Computed values

MS2 gives GeSe in P6_3/mmc (2 GPa) a theoretical band gap of 0.00 eV. In the lab, GeSe (orthorhombic, Pnma) at ambient pressure shows a band gap of 1.16 eV.

r²SCAN-L gives Li3VO4 in I-42m a volume of 10.4 Å³/atom. When Li3VO4 (Pmn21) is measured, the volume is 10.65 Å³/atom (diffraction).

WC gives LaInH6 in R-3m a theoretical band gap of 0.00 eV.

MACE-MPA-0 (machine-learned potential) predicts that Lu6As2Sb3Bi in C2/m has a shear modulus (Hill average) of 39.81 GPa, a Young's modulus (Hill average) of 99.58 GPa, a Poisson's ratio (Hill average) of 0.251, a longitudinal speed of sound in a polycrystal of 3.605 km/s, a transverse speed of sound in a polycrystal of 2.080 km/s and an elastic Debye temperature of 230.1 K.

SCAN+rVV10 predicts that MgCrIn4Se8 in R3m has a theoretical band gap of 0.00 eV.

MACE-MPA-0 (machine-learned potential) gives Co6RhNi in Pmm2 a lowest optical phonon at the zone centre (negative if imaginary) of 101.3 cm⁻¹.

vdW-DF2 predicts that MnPt15 in Pm-3m has a density of states within about 0.4 eV of the Fermi level of 1.223 states/eV per atom, a spin polarisation near the Fermi level of 4.67 % and a largest spin moment on one atom of 3.774 μB.

PBEsol gives Ca2Au2Cd3 in C2/m (on the lattice of Ca2Au2Ag3) a density of states within about 0.2 eV of the Fermi level of 0.430 states/eV per atom.

r²SCAN predicts that Rh4NiAl5 in P4/mmm has a theoretical band gap of 0.00 eV.

rVV10 predicts that CO2 in C2/c has a volume of 15.2 Å³/atom. In experiments on CO2 (Pa-3), the volume is 14.82 Å³/atom (150 K, diffraction).

PBEsol gives Mo3W3Sn2 in R-3 a formation energy of 0.16 eV/atom.

HSE06 predicts that La2OSeF2 in R-3m (at 8 GPa) has a theoretical smallest direct gap of 4.227 eV.

HSE06+D3 predicts that W3S2Se4 in P3m1 has a theoretical smallest direct gap of 1.253 eV.

r²SCAN predicts that Ni3S in C2/m (at 5 GPa) has a lattice constant a of 7.843 Å, a lattice constant b of 3.465 Å, a lattice constant c of 6.863 Å, a density of 7.616 g/cm³, a mean distance to the nearest neighbour of 2.184 Å and a shortest distance from Ni to its first shell of neighbours of 2.156 Å.

SCAN+rVV10 predicts that Nb4Cu3 in P6/mmm (remark: doubtful: the cell isn't fully relaxed) has a density of states within about 0.2 eV of the Fermi level of 0.818 states/eV per atom.

r²SCAN predicts that Hg5MgSe5Te in Pmm2 has a formation energy of -0.40 eV/atom.

PET-OMat-S (machine-learned potential) gives Pd3Ni5 in P4/mmm a shear modulus (Hill average) of 69.79 GPa, a Young's modulus (Hill average) of 185.7 GPa, an elastic constant C11 of 279.9 GPa, an elastic constant C12 of 111.1 GPa, an elastic constant C13 of 160.2 GPa and an elastic constant C33 of 218.7 GPa.

PBEsol predicts that WSi2C3 in Cmc2_1 has a volume of 10.9 Å³/atom.

HSE06 gives BaMgCu in P4/nmm (on the lattice of BaMgAu) a density of states within about 0.2 eV of the Fermi level of 0.651 states/eV per atom.

BLYP predicts that WCo in Pmma has a volume of 13.7 Å³/atom.

PBEsol predicts that α-UH2O4 (+2% (100) biaxial strain) has a static dielectric constant of 10.5.

PBEsol+DMFT gives CoAgRu6 in P2/m a largest lasting moment of a d shell in the paramagnet of 1.137 μB, a largest instantaneous moment of a d shell of 1.751 μB and a mass enhancement of the quasiparticles of 1.994.

PBEsol gives YLuAl2O6 in P-3m1 (+2% [1-100] uniaxial strain) a volume of 11.6 Å³/atom.

PBEsol predicts that Pt6PbAl in P4/mmm has a bulk modulus of 222 GPa.

PBEsol+SOC gives BaSrCrNbO6 in F-43m (collinear AFM, moments changing sign from one (001) plane to the next) a magnetic moment of 0.00 μB/atom.

PET-OMat-S (machine-learned potential) gives V9Nb4 in R-3m a bulk modulus of 165 GPa.

TM gives Sc4Bi3Te in Cmmm a density of states within about 0.2 eV of the Fermi level of 0.344 states/eV per atom.

HSE06 predicts that ordered Mg0.25Hg0.5Zn0.25Se in Ama2 has a theoretical band gap of 1.24 eV.

r²SCAN gives ordered Mg2Sn0.5Si0.5O4 in P3m1 (+2% [1-100] uniaxial strain) an electron effective mass of 0.45 m_e.

PBEsol gives Y5ScNi2Zn4 in C2/m (+1% (001) biaxial strain) a volume of 20.3 Å³/atom.

r²SCAN+SOC predicts that Sc5Ag4Cd in P4/mmm has a theoretical band gap of 0.00 eV.

PBEsol+DMFT predicts that CrCo2Ge in P4/mmm (6 GPa) has a largest lasting moment of a d shell in the paramagnet of 2.777 μB and a largest instantaneous moment of a d shell of 3.193 μB.